Calculations on Sn2NaYS4 [P2/m] with DFT-HSE06 yield a theoretical smallest direct gap of 1.339 eV.
With BEEF-vdW, we obtain for BiIn4As2 [P1] (in the Sn4BiAs2 lattice) a density of states within about 0.4 eV of the Fermi level of 0.381 states/eV per atom.
With DFT-r2SCAN, we obtain for FeNi [R-3m] a formation energy of 0.00 eV per atom.
With DFT-r2SCAN, we obtain for Hg2MgS3 [Cc] (+2.4% [010] uniaxial strain, lateral dimensions fixed) an energy relative to the unstrained cell of 3.745 meV/atom and a uniaxial stress, positive in tension of 2.064 GPa.
With DFT (LDA), we obtain for Al3Zr2Hf2 [P6/mmm] a density of states within about 0.2 eV of the Fermi level of 0.543 states/eV per atom.
With DFT-r2SCAN, we obtain for MgScCuZn [F-43m] a lattice constant a of 6.444 Å, a density of 4.919 g/cm³ and a mean distance to the nearest neighbour of 2.790 Å.
With WC, we obtain for GaAu2Cd [P63/mmc] a density of states within about 0.2 eV of the Fermi level of 0.202 states/eV per atom.
Calculations on Sn4SrBa [P2/m] with BEEF-vdW yield a density of states within about 0.2 eV of the Fermi level of 0.082 states/eV per atom.
With DFT-PBEsol, we obtain for Zn3AsCl3 [Pm] a hole mass (harmonic mean over directions) of 0.291 m_e, a shear modulus (Hill average) of 12.45 GPa, a Young's modulus (Hill average) of 32.38 GPa, a Poisson's ratio (Hill average) of 0.300 and a longitudinal speed of sound in a polycrystal of 3.494 km/s.
With DFT-PBEsol, we obtain for Ag2LaSbTe3S [Pm] a formation energy of -0.56 eV per atom.
Experiment gives Pt2YB2C (I4/mmm) a = 3.79, c = 10.71 Å. With DFT-r2SCAN, we obtain for Pt2YB2C [I4/mmm] a lattice constant a of 3.777 Å, a lattice constant c of 10.81 Å, a density of 11.05 g/cm³, a mean distance to the nearest neighbour of 1.933 Å, a shortest distance from C to its first shell of neighbours of 1.473 Å and a longest distance from C to its first shell of neighbours of 1.473 Å.
Calculations on Pd9NiAg2 [P4/mmm] (-3% biaxial strain in the (001) plane) with DFT-PBEsol (remark: doubtful: the k-mesh, or the interpolation on it, may be too coarse) yield a magnetic moment of 0.11 μB per atom.
With DFT-r2SCAN, we obtain for Hf4Pd7Ge6 [Im-3m] (at 2.5 GPa) a density of states within about 0.4 eV of the Fermi level of 0.616 states/eV per atom.
In the lab, unstrained NpAsS (ZrSiS type, P4/nmm) shows a = 3.883, c = 8.344 Å. Calculations on NpAsS [P4/nmm] (+1% biaxial strain in the (001) plane) with DFT-PBEsol yield a lattice constant a of 3.835 Å, a lattice constant c of 7.903 Å, a density of 9.829 g/cm³, a mean distance to the nearest neighbour of 2.722 Å, a shortest distance from S to its first shell of neighbours of 2.728 Å and a longest distance from S to its first shell of neighbours of 2.761 Å.
Calculations on IrBaK2O4 [I-4m2] ((001) plane strained biaxially by +1%) with AK13 yield a largest spin moment on one atom of 1.748 μB.
With DFT-r2SCAN, we obtain for Sn3GeSi10 [R3m] a lattice constant a of 4.028 Å, a lattice constant c of 69.26 Å, a density of 3.633 g/cm³ and a mean distance to the nearest neighbour of 2.400 Å.